First-principles data

Compound; Symmetry; System; Theory; Remark; Result; experimental value
MnFeRhGe; F-43m; -2.4% biaxial strain in the (111) plane; DFT-r2SCAN; -; average in-plane stress (σ_xx + σ_yy)/2 (tensile > 0) -10.12 GPa; -
tetragonal Al2SnTe; No. 122; -; DFT-r2SCAN; -; "D_calc 4.114 g/cm^3; mean nearest-neighbour distance 2.671 Å; unit cell dimension a 6.220 Å; c lattice constant 12.53 Å; mean bond length between the Te site and its 4 nearest neighbours 2.761 Å"; -
trigonal Ti2NbS3Te3; No. 156; -; optB88-vdW; doubtful; DOS within ~0.2 eV of E_F 0.625 states/eV per atom; -
trigonal Hf2Nb2CN; No. 156; -; MACE-MPA-0 (machine-learned potential); -; bulk modulus B_0 198 GPa; -
rhombohedral Na2ZrTeO6; No. 148; -; HSEsol; -; calculated direct band gap 4.447 eV; -
monoclinic CHN5O3; No. 9; uniaxial strain ε = -0.8% along [001]; HSE06+D3; -; calculated direct band gap 4.878 eV; -
tetragonal CaC2; No. 139; ε_biax = +4.5% in the (001) plane, all other strains zero; DFT-PBEsol; without LO-TO splitting; highest optical phonon frequency at Γ 1860 cm⁻¹; unstrained CaC2 (I4/mmm): highest zone-centre phonon 1864 cm⁻¹ (powder, Raman at room temperature)
FrAgSnCl2F4; C2; +0.8% biaxial strain in the (001) plane; DFT-r2SCAN; -; calculated band gap E_g 3.07 eV; -
tetragonal V2MnIr9; No. 123; -; DFT-PBEsol; not the ground state; "C13 228.6 GPa; C33 555.7 GPa; C44 270.8 GPa; largest local magnetic moment (spin contribution) 2.855 μ_B; Hill-averaged Poisson ratio 0.230; longitudinal sound velocity v_l (polycrystalline) 5.764 km/s"; -
trigonal ordered Cd0.5Zn0.5S0.25Se0.75; No. 156; -; DFT-PBEsol; -; "hole effective mass (harmonic mean over directions) 0.266 m₀; G_VRH 20.13 GPa; VRH Young's modulus 54.29 GPa; C11 85.98 GPa; C12 46.55 GPa"; -
NiIrGe2; P21/c; -; DFT-r2SCAN; -; DOS within ~0.4 eV of E_F 0.305 states/eV per atom; -
trigonal TaNb2CN2; No. 164; -; TPSS; -; enthalpy of formation -0.91 eV per atom; -
CdTlN3O6; R3; -; vdW-DF-cx; doubtful: it includes the strain energy of another functional's geometry; enthalpy of formation -0.64 eV per atom; -
trigonal TiReS4; No. 164; -; r2SCAN+D3(BJ); -; "DOS within ~0.4 eV of E_F 0.547 states/eV per atom; spin polarization near E_F 14.41 %; largest local magnetic moment (spin contribution) 0.501 μ_B"; -
hexagonal Cs2AgAuS2; No. 187; P-6m2 atomic arrangement with 50% mixed pairs; DFT-r2SCAN; doubtful: it includes the strain energy of another functional's geometry; relative energy taking the P-6m2 atomic ordering with 0% unlike-species pairs as zero 2.299 meV atom⁻¹; -
Ga2Sb4N3P3; P3m1; on the lattice of Ga2Al4N3P3; DFT-HSE06; -; DOS within ~0.4 eV of E_F 0.233 states/eV per atom; -
trigonal Al6NP4As; No. 156; P = 6 GPa; DFT-PBEsol; -; mean atomic volume 18.0 Å³ per atom; -
Nb3PbC; Cmcm; -; MS1; -; DOS within ~0.2 eV of E_F 0.560 states/eV per atom; -
Au5Al; P4/mmm; +1.6% biaxial strain in the (001) plane, other dimensions held; DFT-PBEsol; -; "DOS within ~0.2 eV of E_F 0.296 states/eV per atom; strain energy 7.842 meV atom⁻¹; average in-plane stress (σ_xx + σ_yy)/2 (tensile > 0) 4.444 GPa"; -
tetragonal CoPtAgAl3; No. 139; -; PET-OMat-S (machine-learned potential); -; mean atomic volume 14.5 Å³ per atom; -
cubic Ir2Si; No. 225; -; HSEsol; -; "DOS within ~0.2 eV of E_F 0.609 states/eV per atom; Fermi velocity averaged over the Fermi surface 8.252 10⁵ m/s"; -
monoclinic NaSnCl3; No. 6; -; SOGGA; -; enthalpy of formation -1.30 eV per atom; -
monoclinic C6H2F4O2; No. 14; P = 0.5 GPa; mBEEF; -; calculated band gap E_g 3.49 eV; -
Zr3S2Se2Te2; P-3m1; -2% biaxial strain in the (0001) plane; LAK; -; DOS within ~0.2 eV of E_F 0.189 states/eV per atom; -
rhombohedral Hf2Pb2C; No. 166; -; DFT-r2SCAN; -; lowest zone-center optical phonon frequency (negative if imaginary) 18.41 cm⁻¹; -
orthorhombic MnSb4; No. 69; -; DFT-PBEsol; -; "DOS within ~0.4 eV of E_F 0.667 states/eV per atom; largest local magnetic moment (spin contribution) 2.839 μ_B"; -
rhombohedral Mg3SnSe2Te2; No. 160; -; DFT-r2SCAN; -; "D_calc 5.016 g/cm^3; mean nearest-neighbour distance 2.869 Å; unit cell dimension a 4.122 Å; c lattice constant 40.82 Å; mean bond length between the Mg site and its 6 nearest neighbours 2.880 Å"; -
rhombohedral Cu4GeTe5; No. 166; -; DFT-r2SCAN; -; "C44 39.27 GPa; Hill-averaged Poisson ratio 0.311; longitudinal sound velocity v_l (polycrystalline) 3.909 km/s; shear sound speed (polycrystalline) 2.046 km/s; Debye temperature (elastic) 245.4 K"; -
rhombohedral AuGa4Sb; No. 166; -; HLE17; -; DOS within ~0.2 eV of E_F 0.416 states/eV per atom; -
MgSiO3 ilmenite; -; biaxial ε_∥ = +3%, (11-20) plane; DFT (LDA); -; calculated direct band gap 5.685 eV; unstrained MgSiO3 (enstatite, Pbca): band gap 8.8 eV (300 K, normal-incidence specular reflectance)
PtSe2; Pnnm; -; DFT-PBEsol; -; mean atomic volume 20.5 Å³ per atom; PtSe2 (P-3m1): volume 20.18 Å³/atom (diffraction)
orthorhombic CoAgPtNiAl4; No. 47; -; vdW-DF-C09; doubtful: it includes the strain energy of another functional's geometry; enthalpy of formation -0.57 eV per atom; -